Computed values

NaReO4 (sodium perrhenate) in Cmcm by r2SCANh -> calculated minimum vertical gap between the valence and conduction bands 5.77 eV, density ρ 4.66 g/cm3, energy above the convex hull of competing phases 12 meV atom⁻¹; vs experiment: NaReO4 (I41/a): density = 5.24 g/cm³
Cu2HgSiTe2Se2 in C2 by hybrid DFT (HSE06) -> calculated minimum vertical gap between the valence and conduction bands 0.84 eV, calculated band gap with SOC 0.73 eV
SbICl2 in P2_1/m by HSE06+D3 -> calculated minimum vertical gap between the valence and conduction bands 3.61 eV, density ρ 4.27 g/cm3, energy above the convex hull of competing phases 25 meV atom⁻¹
BeGaBO4 in I-4 by hybrid DFT (HSE06) -> calculated minimum vertical gap between the valence and conduction bands 6.72 eV
ordered Na0.25Li0.75Mg0.5Cd0.5Bi in P-42m by hybrid DFT (HSE06) -> calculated minimum vertical gap between the valence and conduction bands 0.25 eV
MgIn4Se7 in P2_1 by HSEsol -> calculated minimum vertical gap between the valence and conduction bands 1.69 eV, density ρ 5.07 g/cm3
AlSi2ON3 in P6_3/m by HSEsol -> calculated minimum vertical gap between the valence and conduction bands 4.76 eV, density ρ 3.17 g/cm3, energy above the convex hull of competing phases 41 meV atom⁻¹; vs experiment: band gap = 6.2 eV (beta-sialon, ceramic), density = 3.123 g/cm³ (β, calculated from lattice parameters)
MgHg3Se4 in P-43m by hybrid DFT (HSE06) -> calculated minimum vertical gap between the valence and conduction bands 0.76 eV
FeAlN2 in P-4m2 by hybrid DFT (HSE06) -> calculated minimum vertical gap between the valence and conduction bands 2.67 eV
MoNOF7 in R3m by hybrid DFT (HSE06) -> calculated minimum vertical gap between the valence and conduction bands 4.38 eV
MgAl2SiP4 in Cm by DFT (r2SCAN) -> calculated minimum vertical gap between the valence and conduction bands 2.28 eV
RbKZrTe3 in C2/m by hybrid DFT (HSE06) -> calculated minimum vertical gap between the valence and conduction bands 1.91 eV, calculated band gap with SOC 1.54 eV
CaMg5Bi4 in P-3m1 by hybrid DFT (HSE06) -> calculated minimum vertical gap between the valence and conduction bands 0.71 eV
Ni3PdO8 in R-3m by hybrid DFT (HSE06) -> calculated minimum vertical gap between the valence and conduction bands 2.74 eV
KMn4As3 in P4/mmm by DFT (r2SCAN) -> calculated minimum vertical gap between the valence and conduction bands 0.66 eV
Be2GeO4 in I-42d by hybrid DFT (HSE06) -> calculated minimum vertical gap between the valence and conduction bands 6.05 eV, calculated band gap with SOC 6.02 eV, density ρ 4.25 g/cm3, energy above the convex hull of competing phases 74 meV atom⁻¹; vs experiment: Be2GeO4 (R-3): density = 3.868 g/cm³